Q: What does DFT-PBEsol give for Ga4TeSe2S (space group Cm) ((001)-plane biaxial strain: +2.4%)?
A: The hole mass (harmonic mean over directions) is 0.307 m_e.

Task: estimate the PET-OMAD-S (machine-learned potential) result for rock-salt gallium mononitride (space group Fm-3m).
Answer: bulk modulus 247 GPa
As measured, it has a bulk modulus of 208 GPa (NaCl type, high-pressure phase, equation-of-state fit, high-pressure X-ray diffraction).

Q: What does DFT-r2SCAN give for Ga3Al2N5 (space group R3m) (+1.5% biaxial strain in the (0001) plane)?
A: The calculated smallest direct gap is 2.674 eV.
Experimentally, Al0.4Ga0.6N (alloy, wurtzite, P63mc) has a band gap of 4.22 eV (film, 295 K, optical transmission).

Q: What does DFT-r2SCAN give for TiNbCrN3 (space group P-3m1) (P-3m1 ordering, 0% unlike pairs)?
A: The net moment is 0.41 μB per atom.

Task: estimate the DFT-PBEsol result for half-Heusler lithium zinc phosphide (uniaxial ε_[001] = +1%, ε⊥ = 0) (remark: doubtful).
Answer: uniaxial stress, positive in tension 1.222 GPa

Q: What does DFT-PBE give for IrFe (space group R-3m)?
A: The density of states within about 0.4 eV of the Fermi level is 0.905 states/eV per atom and the largest spin moment on one atom is 2.739 μB.

Q: What does DFT-r2SCAN give for chalcopyrite magnesium silicon nitride?
A: The volume is 10.5 Å³ per atom.

Task: estimate the DFT-PBE result for Ca5Co17Ge6Si2 (space group Amm2).
Answer: lattice constant a 3.986 Å, lattice constant b 25.50 Å and lattice constant c 8.923 Å

Task: estimate the revPBE result for B2 AlRu.
Answer: density of states within about 0.2 eV of the Fermi level 0.823 states/eV per atom and mean Fermi velocity 5.382 10⁵ m/s

Task: estimate the DFT-PBEsol result for RbAgF3 (space group Pm-3m).
Answer: volume 16.3 Å³ per atom
In experiments on RbAgF3 (I4/mcm), the volume is 16.94 Å³/atom (diffraction).

Task: estimate the DFT-PBE result for GeSi2O6 (space group C2).
Answer: shortest distance from Ge to its first shell of neighbours 1.752 Å and longest distance from Ge to its first shell of neighbours 1.754 Å

Q: What does DFT-r2SCAN give for TiCrN (space group P3m1) (lattice fixed to that of TiWN) (remark: doubtful)?
A: The calculated band gap is 0.00 eV.

Task: estimate the PET-OMAD-S (machine-learned potential) result for face-centered cubic aluminium (uniaxial strain ∥ [111]: -1%).
Answer: volume 16.1 Å³ per atom
Experimentally, unstrained Al (Fm-3m) has a volume of 16.60 Å³/atom (diffraction).

Q: What does DFT-r2SCAN give for Cr3AlB6O15 (space group R3)?
A: The net moment is 0.12 μB per atom.

Q: What does DFT-HSE06 give for PbFCl-type zirconium oxide sulfide ((110)-plane biaxial strain: -1.2%)?
A: The calculated smallest direct gap is 1.644 eV.

Q: What does BLYP give for a 2D sheet of ordered InSe0.5S0.5 (biaxially strained in plane by -1.2%)?
A: The energy relative to the unstrained cell is 2.246 meV/atom and the mean in-plane stress, positive in tension is -0.759 N/m.

Task: estimate the DFT-PBEsol result for Mg2Cd4S3Se3 (space group P3m1) (at 4 GPa).
Answer: volume 24.1 Å³ per atom

Task: estimate the PBE+D3(BJ) result for BiSeBr (bismuth selenide bromide) (space group Pnma).
Answer: volume 29.2 Å³ per atom

Q: What does MACE-MPA-0 (machine-learned potential) give for YCu2GaO4 (space group P-3m1)?
A: The elastic constant C44 is 17.74 GPa, the Poisson's ratio (Hill average) is 0.383, the longitudinal speed of sound in a polycrystal is 5.466 km/s, the transverse speed of sound in a polycrystal is 2.380 km/s and the elastic Debye temperature is 333.5 K.

Task: estimate the DFT-PBEsol result for CaPbZr2O6 (space group Pmm2).
Answer: lattice constant a 4.089 Å, lattice constant b 5.806 Å, lattice constant c 6.003 Å, density 6.125 g/cm³ and mean distance to the nearest neighbour 2.081 Å

Q: What does LAK give for MoW2 (space group Fmmm)?
A: The calculated band gap is 0.00 eV.

Q: What does PET-OMAD-S+D3(BJ) (machine-learned potential) give for Ba3AlAs3 (space group Cmce) (+4.5% (001) biaxial strain, out-of-plane dimension fixed)?
A: The energy relative to the unstrained cell is 34.32 meV/atom and the mean in-plane stress, positive in tension is 3.555 GPa.

Q: What does DFT (LDA) give for ordered Ta0.5Nb0.5 (space group Cmmm)?
A: The density of states within about 0.2 eV of the Fermi level is 1.353 states/eV per atom and the mean Fermi velocity is 5.571 10⁵ m/s.

Q: What does DFT-HSE06 give for a 2D sheet of MnFeTe2?
A: The largest spin moment on one atom is 3.795 μB.